## CsAg2RhF6 (R-3), +1.6% [11-20] uniaxial strain
PBEsol results
remark: without LO-TO splitting
highest zone-center phonon frequency: 498 cm-1

## LaH2I (R-3m), strained +4.5% in shear between [11-20] and [1-100]
PET-MAD-S 1.6+D3(BJ) (machine-learned potential) results
remark: without LO-TO splitting
highest zone-center phonon frequency: 1044 cm-1

## LiNbO3-type magnesium metatitanate (R3c)
PET-OMAD-S (machine-learned potential) results
remark: without LO-TO splitting
highest zone-center phonon frequency: 772 cm-1
observed: MgTiO3 (R-3): highest zone-centre phonon = 714 cm⁻¹ (powder, 293 K, Raman spectroscopy)

## BaSrAg2P2 (P-3m1)
PET-OMAD-S (machine-learned potential) results
remark: without LO-TO splitting
highest zone-center phonon frequency: 239 cm-1

## Bi2OS2 (P4/nmm), +3% biaxial strain in the (110) plane, other dimensions held
MACE-MPA-0+D3(BJ) (machine-learned potential) results
remark: without LO-TO splitting
highest zone-center phonon frequency: 495 cm-1

## Rb4HCl2Br (P2/m), +1% [100] uniaxial strain
PBEsol results
remark: without LO-TO splitting
highest zone-center phonon frequency: 435 cm-1

## LaFe2P2 (I4/mmm), P = 6 GPa
CHGNet 0.3.0 (machine-learned potential) results
remark: without LO-TO splitting
highest zone-center phonon frequency: 380 cm-1

## TaWGeSi3 (P4mm), (100)-plane biaxial strain: -1.6%
PET-MAD-S 1.6 (machine-learned potential) results
remark: without LO-TO splitting
highest zone-center phonon frequency: 380 cm-1